PBE+SOC run on cubic perovskite rubidium cadmium fluoride, [001]–[110] shear strain: +1.5% (remark: doubtful) finished: directional harmonic mean hole mass ⟨1/mh*⟩⁻¹ = 1.035 mₑ
DFT (LDA) run on MnFe2 (C2/m), +2.4% uniaxial deformation along [001] finished: net spin moment = 0.00 μB/atom
DFT (r2SCAN) run on Cu3Au-type PaIr3, (001) biaxial strain, ε = +1.2% finished: density ρ = 19.73 g/cm3, mean NN distance = 2.876 Å, distance from protactinium to the closest atom in its first coordination shell = 2.876 Å, maximum distance from Pa to its first-shell neighbors = 2.908 Å, relative change in the (001) interplanar spacing = -1.038 %
Stillinger-Weber (force field) run on CdHgS2 (P3m1), (10-10) biaxial strain, ε = +2.4% finished: mean atomic volume = 25.7 A^3/atom
PET-OMat-S (machine-learned potential) run on PtNi2 (Immm), -3% uniaxial strain along [100] finished: ΔE vs. the undeformed cell = 9.778 meV/atom, applied uniaxial stress (σ > 0 for tension) = -8.934 GPa
DFT (LDA) run on InVP2Br2 (P-6m2), in the InVP2I2 lattice finished: DOS within ~0.2 eV of EF = 0.728 states/eV per atom
DFT-PBE run on As4P3I3, free-standing 2D crystal, +2% equibiaxial in-plane strain finished: theoretical smallest valence-to-conduction band gap at the same k-point = 0.352 eV
PBE0@PBE run on InBNAs (P-6m2) finished: theoretical smallest valence-to-conduction band gap at the same k-point = 1.689 eV
DFT-PBEsol run on Zr2GeSiO8 (I-4), uniaxial strain ∥ [001]: -3.6%, transverse dimensions constant finished: theoretical smallest valence-to-conduction band gap at the same k-point = 4.212 eV
SevenNet-0 (machine-learned potential) run on Ag3Co3Sn2 (P4mm) finished: mean atomic volume = 16.4 A^3/atom
DFT (LDA) run on Y3Ni13B2 (P6/mmm), at a pressure of 4.5 GPa finished: net spin moment = 0.00 μB/atom; vs experiment: Y3Ni13B2 (phase not stated) at ambient pressure: saturation moment per atom 0.0139 μB (5 K, in 5 T, weak ferromagnetism)
DFT-PBEsol run on ZrTaHf2N4 (R-3m) finished: DOS within ~0.2 eV of EF = 0.350 states/eV per atom
PBE+D3(BJ) run on SnSiO4 (P2), (100) biaxial strain, ε = +0.8% finished: ΔE vs. the undeformed cell = 0.330 meV/atom, average in-plane stress (tensile positive) = 0.490 GPa
HSE06@PBE run on BiSbTe3, sheet, +6% biaxial strain in its plane (remark: doubtful) finished: CBM depth below vacuum = 4.96 eV
DFT-PBE run on CoPtGeSi (Pm), in the PdPtGeSi lattice finished: theoretical Eg = 0.00 eV
DFT-PBEsol run on orthorhombic niobium oxyphosphate, +1% uniaxial deformation along [100] finished: mean atomic volume = 14.7 A^3/atom; vs experiment: unstrained NbPO5 (Pnma): volume 14.25 Å³/atom (diffraction)
DFT-PBEsol run on ZrGeSi2O8 (Cmm2) finished: me* = 0.49 mₑ
DFT-PBE run on Mn6PtNiN2 (P4/mmm) finished: DOS within ~0.2 eV of EF = 1.140 states/eV per atom
DFT-PBE run on thortveitite-type manganese pyrovanadate, +3% uniaxial deformation along [100] finished: me* = 1.39 mₑ
mBJ run on MgZnO2 (R-3m), (0001) biaxial strain, ε = -2% finished: theoretical Eg = 4.02 eV; vs experiment: Mg0.5Zn0.5O (alloy): band gap 4.5 eV (film, metastable solid solution)
DFT-PBE run on Li2TaSbO6 (R3), at a pressure of 9 GPa finished: lattice constant a = 5.073 Å, lattice parameter c = 13.62 Å, density ρ = 6.769 g/cm3, mean NN distance = 1.941 Å
DFT-PBE run on Al3InP4 (Amm2), +0.75% uniaxial deformation along [100] finished: lattice constant a = 3.999 Å, b = 7.942 Å, lattice parameter c = 11.18 Å, density ρ = 2.988 g/cm3, mean NN distance = 2.403 Å, distance from phosphorus to the closest atom in its first coordination shell = 2.362 Å
DFT-PBE run on Fe2RhNi (P4/mmm), +1.5% uniaxial strain along [001] finished: DOS within ~0.2 eV of EF = 1.089 states/eV per atom, degree of spin polarisation around EF = -75.34 %, max. atomic spin moment ms = 3.171 μB, ΔE vs. the undeformed cell = 1.551 meV/atom, applied uniaxial stress (σ > 0 for tension) = 2.384 GPa
PBE+D3(BJ) run on VSn3S8 (P2/m) finished: distance from sulfur to the closest atom in its first coordination shell = 2.362 Å, maximum distance from S to its first-shell neighbors = 2.598 Å
PET-OMat-S (machine-learned potential) run on alpha-cobalt (P63/mmc), at a pressure of 5 GPa finished: softest optical mode frequency at q = 0 (negative if unstable) = 211.4 1/cm
SevenNet-l3i5 (machine-learned potential) run on Nb3Zn (Pmm2) finished: heat of formation = 0.12 eV/atom
DFT (LDA) run on MgMnTe2 (P-4m2) finished: mean atomic volume = 30.7 A^3/atom
DFT-PBEsol run on GaAl2N3 (Cmc21) finished: lattice constant a = 9.402 Å, b = 5.426 Å, lattice parameter c = 5.062 Å, density ρ = 4.262 g/cm3, mean NN distance = 1.899 Å, distance from gallium to the closest atom in its first coordination shell = 1.947 Å
HSE03 run on nickel bromide (P-3m1), initial structure: 1T (octahedral) finished: theoretical Eg = 2.95 eV; vs experiment: NiBr2 (R-3m): band gap 3.5 eV (single crystal, 100 K, photoconductivity)
DFT-PBEsol run on Sb2PCl (P3m1), at a pressure of 6 GPa finished: change in cell volume = -9.841 %
DFT (r2SCAN) run on Ti4Pt3PdSi8 (Pm) finished: DOS within ~0.4 eV of EF = 0.504 states/eV per atom
DFT-PBEsol run on Mg2TiGeO6 (R3), (0001) in-plane biaxial strain of +1.5%, no out-of-plane cell relaxation finished: me* = 1.30 mₑ